Formula  Space group  System  observed  Method  Volume [Å³/atom]
Cd₃HgTl₄Cl₄  No. 121  -  -  DFT-PBEsol  28
BeZnSe2  R3m  +3% uniaxial strain along [0001]  -  DFT-PBEsol  20
ScNiCoIn  No. 216  -  -  DFT (r2SCAN)  15
CsRbCaI4  I4mm  -  -  PET-MAD-S 1.6 (machine-learned potential)  51
2H-tungsten(IV) sulfide  No. 194  -0.75% biaxial strain in the (0001) plane  unstrained WS2 (P63/mmc): volume 17.68 Å³/atom (diffraction)  vdW-DF3-opt2  18
Na₂HgCl₄ (disodium tetrachloromercurate)  No. 65  -  -  SCAN  25
LaLuZrGa₂  No. 119  -  -  PET-OMat-S (machine-learned potential)  25
MgHfAu2Si2  P-6m2  -  -  DFT (r2SCAN)  17
Al₃PSb₂  No. 44  -  -  PBEsol+D3  26
La₄Ga₂O  No. 139  -  -  DFT (r2SCAN)  28
ThOHCl  No. 166  -  -  DFT (LDA)  16
Ti₂MoAl₃  No. 65  -  -  DFT (r2SCAN)  16
TiZnSb  No. 129  -  -  PET-OMat-S (machine-learned potential)  20
Mg₃Hg₃S₄Se₂  No. 156  -  -  DFT-PBEsol  25
InAl₂N₃  No. 156  -  -  PBEsol+D3(BJ)  12
hcp Ru  P63/mmc  +1% uniaxial strain along [1-100]  unstrained Ru (P63/mmc): volume 13.57 Å³/atom (diffraction)  PET-MAD-S 1.6 (machine-learned potential)  14
MnP-type NiSi  Pnma  +1% uniaxial strain along [100]  unstrained NiSi (Pnma): volume 12.15 Å³/atom (diffraction)  DFT (r2SCAN)  12
AgCu₂Br₄  No. 82  -  -  PET-OMat-S (machine-learned potential)  28
BaLaCuS₂Se  No. 63  -  -  PET-MAD-S 1.6 (machine-learned potential)  27
Y₃Pd₂Ga  No. 123  -  -  PET-OMat-S (machine-learned potential)  22
FrCsAt2  P4/mmm  +0.8% biaxial strain in the (001) plane  -  r²SCAN+rVV10+SOC  52
Yb₂AgPtSb₂  No. 115  -  -  hybrid DFT (HSE06)  25
Na₃Ba₃P₂Sb  No. 189  -  -  MACE-MPA-0 (machine-learned potential)  31
Cs2TiBr5I  I4mm  +1% biaxial strain in the (110) plane  -  hybrid DFT (HSE06)  39
In6PSb5  C222  -  -  PBE0  33
Ba2LuPO6  Fm-3m  -  -  optPBE-vdW  13
CaAg₂Ge₂  No. 139  +2% uniaxial strain along [110]  unstrained CaAg2Ge2 (I4/mmm): volume 20.49 Å³/atom (diffraction)  hybrid DFT (HSE06)  21
BaMg₂Zn₂  No. 65  -  -  HSE12s  27
Ta₂NbC₂N  No. 8  -  -  DFT (r2SCAN)  11
TaMoRu₃Ir₃  No. 187  -  -  DFT (r2SCAN)  14
Pt₅Ga  No. 2  -  -  HSEsol  15
W₂Mo₂SiGe₇  No. 107  -  -  DFT (r2SCAN)  15